{"compound": "SnPbLi2Cl6", "space_group": "#146", "method": "GGA-PBEsol", "compression modulus [GPa]": 20}
{"compound": "PtHf2H2", "space_group": "#139", "method": "GGA-PBEsol", "formation enthalpy [eV per atom]": -0.73}
{"compound": "Sn3CoRe2", "space_group": "#65", "method": "HSE", "V/N [Å3/atom]": 19.0}
{"compound": "WOI4", "space_group": "#2", "method": "r²SCAN+rVV10", "highest zone-center phonon frequency of the computed cell [cm^-1]": 805.6}
{"compound": "AlIn5N6", "space_group": "#146", "method": "GGA-PBEsol", "calculated smallest direct gap [eV]": 0.263}
{"compound": "In2Sc6CN", "space_group": "#225", "method": "LDA", "compression modulus [GPa]": 119}
{"compound": "MoRuHg", "space_group": "I4mm", "method": "HSE12s", "calculated VBM–CBM gap [eV]": 0.00}
{"compound": "L12 TiAl3", "space_group": "Pm-3m", "system": "+0.5% biaxial strain in the (001) plane", "method": "mBEEF", "average DOS within approximately ±0.2 eV of the Fermi level [states/eV per atom]": 0.550, "Fermi-surface average of v_F [10⁵ m/s]": 5.364, "E_strain [meV atom⁻¹]": 3.298, "average in-plane stress (tensile positive) [GPa]": 1.595}
{"compound": "La4O", "space_group": "#221", "method": "MACE-MPA-0 (machine-learned potential)", "isotropic shear modulus μ (Hill approximation) [GPa]": 30.27, "Young's modulus (Voigt–Reuss–Hill average) [GPa]": 74.78, "c11 [GPa]": 76.92, "c12 [GPa]": 32.15, "c44 [GPa]": 37.05, "VRH Poisson's ratio": 0.235}
{"compound": "BiIn2SbS6", "space_group": "#31", "system": "biaxially strained by +1.5% in the (100) plane", "method": "MACE-MPA-0 (machine-learned potential)", "lowest optical phonon frequency at Γ (imaginary shown as negative) [cm^-1]": 11.85}
{"compound": "In2P2S2Te5Se", "space_group": "#1", "system": "+0.5% strain applied along the [010] axis", "method": "GGA-PBEsol", "remark": "doubtful", "static relative permittivity": 19.6}
{"compound": "K2SnBrI3", "space_group": "Immm", "method": "HLE16", "calculated smallest direct gap [eV]": 1.544}
{"compound": "Cu2AgPS4", "space_group": "#31", "system": "biaxially strained by -0.8% in the (001) plane", "method": "HSE", "calculated smallest direct gap [eV]": 2.631}
{"compound": "In2BAs2Sb", "space_group": "Imm2", "method": "GGA-PBEsol", "compression modulus [GPa]": 65}
{"compound": "Ga2AlZn3Y3La3", "space_group": "#44", "method": "MACE-MPA-0 (machine-learned potential)", "isotropic shear modulus μ (Hill approximation) [GPa]": 27.21, "Young's modulus (Voigt–Reuss–Hill average) [GPa]": 69.86, "highest zone-center phonon frequency of the computed cell [cm^-1]": 194.7, "E_mix (ref. LaYZnAl and LaYZnGa, both F-43m) [meV atom⁻¹]": -1.121, "VRH Poisson's ratio": 0.284, "longitudinal wave velocity of the polycrystalline aggregate [km/s]": 3.942}
{"compound": "SnZn3", "space_group": "#166", "method": "GGA-PBEsol", "Debye temperature from elastic constants [K]": 201.0}
{"compound": "ZnCu2GeS2Se2", "space_group": "#42", "method": "GGA-PBEsol", "remark": "doubtful: the gap is so narrow that the bands may be crossed or inverted", "calculated VBM–CBM gap [eV]": 0.04, "expt.": "ZnCu2GeS2Se2 (alloy, I-4): band gap 1.69 eV (film, external quantum efficiency edge)"}
{"compound": "B2 RuAl", "method": "HSE12s", "average DOS within approximately ±0.4 eV of the Fermi level [states/eV per atom]": 0.597}
{"compound": "CdMgS2", "space_group": "#160", "method": "HSE", "calculated VBM–CBM gap [eV]": 2.97}
{"compound": "ZnHgSTe", "space_group": "#160", "method": "LDA", "V/N [Å3/atom]": 25.3}
{"compound": "Ag2CsCl2I", "space_group": "#11", "method": "MACE-MPA-0 (machine-learned potential)", "lowest optical phonon frequency at Γ (imaginary shown as negative) [cm^-1]": 23.54}
{"compound": "AlGaO3", "space_group": "#148", "method": "HSE", "calculated VBM–CBM gap [eV]": 6.00, "expt.": "AlGaO3 (alloy, R-3c): band gap 6.45 eV (film, XPS energy-loss onset)"}
{"compound": "AlYLaZn", "space_group": "#216", "method": "HSE", "average DOS within approximately ±0.2 eV of the Fermi level [states/eV per atom]": 0.515, "Fermi-surface average of v_F [10⁵ m/s]": 4.390, "isotropic shear modulus μ (Hill approximation) [GPa]": 38.90, "Young's modulus (Voigt–Reuss–Hill average) [GPa]": 94.89, "c11 [GPa]": 87.42, "c12 [GPa]": 40.88}
{"compound": "Sc2O2Se", "space_group": "#164", "system": "-3% strain applied along the [0001] axis", "method": "MS-PBEl", "V/N [Å3/atom]": 14.5}